HSE06+D3(BJ) gives GeSe [P-1] a calculated band gap of 0.00 eV. Experiment gives GeSe (orthorhombic, Pnma) a band gap of 1.16 eV.
WC predicts that MgPb3SeTe3 [R3m] has a calculated smallest direct gap of 1.112 eV.
DFT-HSE06 predicts that HfTiNi6 [P-6m2] has a volume of 12.0 Å³/atom.
DFT-PBEsol gives TiW3CN3 [P-6m2] a resistivity at 300 K of 15.7 μΩ cm.
DFT-r2SCAN predicts that BiSbO4 [P1] has a static dielectric constant of 23.1. As measured, BiSbO4 (C2/c) has a static permittivity of 20.1 (powder, dielectric measurement at 1 MHz).
DFT (LDA) gives RhPtNi2Cu4 [Fmm2] a density of states within about 0.4 eV of the Fermi level of 1.149 states/eV per atom, a spin polarisation near the Fermi level of -12.91 % and a largest spin moment on one atom of 0.362 μB.
DFT-r2SCAN predicts that Nb2WMoC4 [P3m1] has a resistivity from phonons at 300 K (in the basal plane) of 25.44 μΩ cm, a resistivity from phonons at 300 K (along c) of 127.4 μΩ cm, an electron-phonon coupling constant λ of 0.604 and an electrons' mean free path at 300 K of 4.537 nm.
PET-OMAD-S (machine-learned potential) gives SrCAs2 [R-3m] a lowest optical phonon at the zone centre (negative if imaginary) of 68.52 cm⁻¹.